Simulation summary

* Pd2ZrK2 (space group P4/nmm, tetragonal): r²SCAN V/N 40.4 Å³ per atom
* CdHgK2Sb2 (space group P-4m2, tetragonal): r2SCANh V/N 32.1 Å³ per atom
* TaCsF6 (space group R3, rhombohedral), nonmagnetic calculation: r²SCAN V/N 19.5 Å³ per atom
* TaCo2CsSe6 (space group P-31m, trigonal): r²SCAN V/N 28.0 Å³ per atom
* N3H12Ga2P3O12 (space group C2/c, monoclinic): r²SCAN V/N 9.1 Å³ per atom
* Al6SrSi4 (space group R-3c, rhombohedral): GGA-PBEsol V/N 18.1 Å³ per atom
* PdK2Cl4 (space group P4/mmm, tetragonal): r²SCAN V/N 29.2 Å³ per atom [experiment: volume 28.77 Å³/atom (diffraction)]
* Pb2SiO4 (space group Cm): r²SCAN V/N 19.6 Å³ per atom [experiment: Pb2SiO4 (C2): volume 16.01 Å³/atom (diffraction)]
* Mo4SiP (space group P4/mcc): r²SCAN V/N 14.2 Å³ per atom
* Cs6PdAu4H18 (space group I4/mmm): r2SCAN+rVV10 V/N 18.3 Å³ per atom
* Ni4LiO5 (space group I4/m, tetragonal): r²SCAN V/N 8.7 Å³ per atom
* SrGeS2 (space group P2_1, monoclinic): r²SCAN V/N 24.2 Å³ per atom
* AgTlK2F4 (space group P4/mmm, tetragonal): r²SCAN V/N 18.4 Å³ per atom
* PtPdP4 (space group P2_1/c, monoclinic): r²SCAN V/N 15.7 Å³ per atom
* BiLi3F6 (space group Fm-3m, cubic): HSE V/N 10.0 Å³ per atom
* PtGeS (space group Pca2_1, orthorhombic): HSE V/N 16.9 Å³ per atom